DFT results

At the MACE-MPA-0 (machine-learned potential) level, the (110) surface of LaZn2 [Imma] (3.9 Å film) shows a surface formation energy of 1.0 J/m2.

At the DFT (PBEsol) level, a neutral tungsten-on-germanium antisite in tetragonal WMoGeSi₃ [P4mm, #99] (calculated in a cell of 24 atoms) shows a DOS within ~0.4 eV of E_F of 0.314 states/eV per atom.

At the HSE06 hybrid DFT level, the orthorhombic In₂GaSb₃(100) surface [Imm2, #44] (thickness t = 6.8 Å) shows a VBM depth below vacuum of 5.0 eV.

At the DFT-LDA level, the hcp germanium(0001) surface (thickness t = 7.5 Å) shows a work function of 4.6 eV. In experiments on Ge (Fd-3m), the work function is 4.5 eV (contact potential).

At the PET-OMat-S (machine-learned potential) level, orthorhombic TaNbAsP [Imm2, #44] shows a VRH shear modulus G of 100.9 GPa, a modulus of elasticity (Hill average) of 255.2 GPa, a Poisson's ratio from the Hill-averaged bulk and shear moduli of 0.265, a polycrystalline longitudinal sound velocity of 5.815 km/s, a polycrystalline transverse sound velocity of 3.289 km/s and a Debye temperature Θ_D from the average sound velocity of 424.4 K.

According to PBE+D3(BJ), the (11-20) surface of Na3LiS4 [P-6m2] (4.3 Å film) has a conduction band minimum below the vacuum level of 2.2 eV.

According to MS2, the (100) face of low cristobalite (silica) (thickness t = 7.4 Å) has a conduction band minimum below the vacuum level of 2.0 eV. Experimentally, SiO2 (amorphous) has an electron affinity of 0.9 eV (298 K).

At the HSE06@PBE level, a 2D slab of boron nitride (BN) shows a calculated largest energy gap near the Fermi level of 5.641 eV and a calculated occupied-unoccupied gap of 5.641 eV.

According to DFT (PBE), trigonal tin dioxide (SnO₂) [P3₁21, #152] has a frequency of the highest optical mode at Γ in the computed cell of 753.2 cm⁻¹.

According to r2SCAN meta-GGA, tetragonal AgSbTeSe [I4̄m2, #119] has a calculated density of 6.990 g cm⁻³, an average nearest-neighbor distance of 2.859 Å, a lattice parameter a of 5.965 Å, a lattice parameter c of 11.65 Å, a mean separation ⟨d⟩ between tellurium and its 6 closest neighbors of 2.991 Å and a mean separation ⟨d⟩ between selenium and its 6 closest neighbors of 2.929 Å.

According to DFT (PBEsol), monoclinic In₂AlPAs₂ [Pm, #6] has a ΔE_f of -0.3 eV atom⁻¹.

According to DFT (PBEsol), the orthorhombic Pt₂GeSi(100) surface [Pmn2₁, #31] (thickness t = 7.2 Å) has a work function of 4.8 eV.

At the AM05 level, the (111) surface of fluorite-type CoSi2 [Fm-3m] (9.2 Å film) shows a DOS within ~0.2 eV of E_F of 0.670 states/eV per atom.

According to MACE-MPA-0 (machine-learned potential), a neutral germanium monovacancy in orthorhombic PtPdGeSi [Pmc2₁, #26] (32 atoms per supercell, pure elements as reference) has a ΔE_f of 1.0 eV.

According to PBE0@PBE, the (11-20) surface of wurtzite CdS [P63mc] (4.2 Å film) has a VBM depth below vacuum of 7.2 eV. When CdS (P63mc) is measured, the ionisation energy is 7.26 eV (photoemission).

According to vdW-DF, the rhombohedral AuAg(112̄0) surface [R3̄m, #166] (thickness t = 4.3 Å) has a surface formation energy of 1.0 J/m2.

At the DFT (PBE) level, MgCdHg3ZnTe6 [P1] shows an electron band mass of 0.04 m_0.

At the DFT (PBE) level, a neutral hydrogen monovacancy (site 1 of 2) in α-LiH₂N [I4̄, #82] (calculated in a cell of 32 atoms) shows a calculated largest energy gap near the Fermi level of 2.003 eV and a calculated occupied-unoccupied gap of 0.928 eV.

According to optB88-vdW, the orthorhombic ZrGeSi(010) surface [Fdd2, #43] (thickness t = 11.4 Å) has a DOS within ~0.2 eV of E_F of 0.524 states/eV per atom.

At the DFT-LDA level, the neutral hydrogen interstitial in trigonal SnSi₅C₆ [P3m1, #156] (calculated in a cell of 48 atoms) shows a maximum host-atom displacement of 0.262 Å.

At the vdW-DF level, a substitutional antimony impurity at the selenium site in hexagonal NbWS₂Se₂ [P6̄m2, #187] (substituted fraction x = 1/8) (remark: doubtful: it includes the strain energy of another functional's geometry) shows a ΔE_sub of 2.3 eV.

According to SevenNet-0 (machine-learned potential), a substitutional phosphorus impurity at the oxygen site in t-zirconia (substituted fraction x = 1/16) has a ΔE_sub of 7.4 eV.

At the TPSS level, orthorhombic Ga₂Al₃As₅ [Imm2, #44] shows a calculated minimum direct band gap of 1.285 eV.

According to r2SCAN meta-GGA, a substitutional niobium impurity at the titanium site (site 1 of 2) in orthorhombic HfTi₃O₈ [C222, #21] (substituted fraction x = 1/9) (remark: doubtful) has a net magnetic moment of the simulation cell (spin only) of 0.481 μ_B and a maximum local spin moment of 0.075 μ_B.